DFT results

At the r2SCAN+rVV10 level, orthorhombic Cs₂VAs₂ in #72 shows a V/N of 35 Å³ per atom.

At the r2SCAN level, cubic Ti₃HgN in #221 shows a net magnetic moment μ of 0.3 μB/atom.

According to r2SCAN, cubic MgSc₂O₄ in #227 has a volumetric mass density of 3.54 g/cm^3, a ΔE vs. competing phases of 45 meV/atom and a cohesive energy of 6.58 eV per atom.

According to r2SCAN, tetragonal Sr₂Fe₃RhSi₄ in #115 has a shear modulus G of 53 GPa and a Young's modulus E of 129 GPa.

According to HSE06, BaAl2S4 in I-4 has a theoretical E_g of 5.0 eV. As measured, BaAl2S4 (cubic, Pa-3) has a band gap of 4.1 eV.

According to r2SCAN, hexagonal KNa₂Cd₃P₃ in #193 has a ΔE_f of -0.4 eV per atom.

At the PBE against the same mixture level, cubic PaB₁₂ in #225 (compare: mixture) shows a PBE decomposition energy E_d (compound minus competing-phase mixture) of -60 meV/atom.

At the LDA level, ZrCoAs in F-43m shows a theoretical E_g of 1.2 eV.

At the r2SCAN level, orthorhombic ThIr in #62 shows a volumetric mass density of 14.97 g/cm^3, a ΔE vs. competing phases of 27 meV/atom, a cohesive energy of 7.60 eV per atom and an electronic DOS g(E_F) of 0.57 per eV per atom.

At the PBE level, rhombohedral NaBaLuCl₆ in #146 shows a V/N of 33 Å³ per atom.

According to r2SCAN, rhombohedral La₂CTe in #166 has a V/N of 27 Å³ per atom.

According to HSE06, cubic GeO₂ in #199 has a theoretical E_g of 5.7 eV. In experiments on GeO2 (rutile, P42/mnm), the band gap is 4.6 eV (single crystal, spectroscopic ellipsometry).

According to r2SCAN+U, trigonal Fe₂PdO₆ in #149 has a V/N of 10 Å³ per atom.

At the r2SCAN level, rhombohedral Li₂HfWO₆ in #146 shows a net magnetic moment μ of 0.0 μB/atom.

At the r2SCAN level, the trigonal Cu₂Al₃(01-12) surface in #164 shows a surface formation energy of 1.1 J m-2.

At the PBE level, trigonal Li₂BaTe₂ in #164 shows a net magnetic moment μ of 0.0 μB/atom.

At the r2SCAN+rVV10 level, orthorhombic Li₂CrO₄ in #68 (without spin polarization) shows a volumetric mass density of 2.85 g/cm^3 and a cohesive energy of 4.67 eV per atom. As measured, Li2CrO4 (phenacite structure, R-3) has a density of 2.426 g/cm³.

According to r2SCAN, monoclinic CoFe₂Se₄ in #13 has a maximum local magnetic moment of 3.25 μB, a J_s of 0.00 T and a modulus of the electron spin polarization P(E_F) of 0.0 %.

According to r2SCAN+U, monoclinic MnCl₂ in #10 has a theoretical minimum direct band gap of 4.30 eV.

At the HSEsol level, monoclinic Ba₂Cd₂As₃ in #12 shows a theoretical E_g of 0.6 eV.

According to r2SCAN, rhombohedral Co₅Be₄P in #166 has a ΔE_f of -0.3 eV per atom.

At the r2SCAN level, Lu2(CN2)3 in R-3c shows a V/N of 15 Å³ per atom. Measurements on it find a volume of 15.13 Å³/atom (293 K, diffraction).

At the r2SCAN level, monoclinic HgBF₄ in #5 shows a ΔE_f of -2.5 eV per atom.

According to an optimally tuned hybrid with spin-orbit coupling, SrIF in P4/nmm has a theoretical E_g of 6.7 eV.

According to r2SCAN+rVV10, orthorhombic GeTeSe in #25 has a net magnetic moment μ of 0.0 μB/atom.

According to r2SCAN, tetragonal K₇NbSiSe₈ in #81 has a volumetric mass density of 2.98 g/cm^3, a ΔE vs. competing phases of 78 meV/atom and a cohesive energy of 3.42 eV per atom.

According to r2SCAN, tetragonal SrGd₂Al₂O₇ in #139 has a ΔE_f of -3.5 eV per atom.

According to PBEsol, trigonal Ca₂PaSi₆ in #164 has a ΔE_f of -0.4 eV per atom.

According to r2SCAN, tetragonal CaAu₂InAl in #129 has a volumetric mass density of 8.70 g/cm^3, a cohesive energy of 3.58 eV per atom and an electronic DOS g(E_F) of 0.43 per eV per atom.

According to r2SCAN+D4, 1T-TiSe2 in P-3m1 has a ΔE_f of -1.3 eV per atom.

According to r2SCANh, orthorhombic ordered Li₃Sb₀.₄As₀.₆ in #63 has a V/N of 17 Å³ per atom.

At the r2SCAN+U level, rutile NiF2 in P42/mnm shows a maximum altermagnetic spin splitting of 0.40 eV, an average altermagnetic spin splitting of 0.050 eV and an energy of the lowest non-altermagnetic order relative to the lowest altermagnetic order of 4.1 meV per magnetic atom.